First-principles data

Calculations on RbFe2As2 in I4/mmm with r2SCAN+rVV10 yield a computed E_gap of 0.00 eV. When it is measured, the band gap is 0 eV (a metal, no gap).
Calculations on MgMo6S8 in R-3 with DFT (PBE) yield an E_form of -0.77 eV/atom.
With DFT (r2SCAN), we obtain for Ho6Bi2ON in Fm-3m an E_form of -1.25 eV/atom.
Calculations on KCl with r2SCAN+rVV10 yield a V/N of 30.3 Å3/atom. In the lab, it shows a volume of 31.08 Å³/atom (298 K, diffraction).
Calculations on KAu2 in I4/mmm with DFT (PBE) yield a crystallographic density Dx of 8.46 g/cm³, a decomposition energy (negative if stable) of 83 meV per atom, a cohesive energy of the solid of 2.55 eV/atom and an electronic DOS g(EF) of 0.30 per eV per atom.
With DD-RSH-CAM with spin-orbit coupling, we obtain for SrSnS2 in P21/c an offset of the lowest direct gap above the band gap calculated with DD-RSH-CAM of 0.12 eV.
Calculations on Tl2ZnBr4 in P42/nnm with r2SCAN+rVV10 yield a V/N of 30.6 Å3/atom.
With DFT (r2SCAN), we obtain for LiBeAs in P4/nmm an E_form of -0.58 eV/atom.
Calculations on tetragonal Mn2NiGa in I-4m2 with r2SCAN+rVV10 yield a V/N of 12.6 Å3/atom.
Calculations on BeCO3 in Pma2 with DFT (r2SCAN) yield a crystallographic density Dx of 2.25 g/cm³, a decomposition energy (negative if stable) of 7 meV per atom and a cohesive energy of the solid of 6.04 eV/atom.
With r2SCAN+U, we obtain for NiB2O4 in P6122 (remark: the magnetic order is undecided) a maximum local moment m_max of 1.72 μ_B and a magnetic polarization J of 0.42 T.
With DFT (r2SCAN), we obtain for Fe3AuB2 in P6/mmm a crystallographic density Dx of 9.81 g/cm³, a decomposition energy (negative if stable) of 295 meV per atom, a cohesive energy of the solid of 4.88 eV/atom and an electronic DOS g(EF) of 0.72 per eV per atom.
Calculations on Cs5MnO4 in P-1 with DFT (r2SCAN) yield a maximum local moment m_max of 2.98 μ_B, a magnetic polarization J of 0.00 T and an energetic preference for ferromagnetism over the lowest-lying alternative ordering of -25 meV per magnetic atom.
Calculations on Lu2ZnHfO6 in P21 with r2SCANh yield a V/N of 12.3 Å3/atom.
Calculations on AgInSe2 in Pna21 with r2SCAN+rVV10 yield a V/N of 27.6 Å3/atom. Experiment gives AgInSe2 (I-42d) a volume of 27.27 Å³/atom (diffraction).
Calculations on CaLa2Al in Cmcm with DFT (r2SCAN) yield a magnetic moment per atom of 0.07 μB/atom.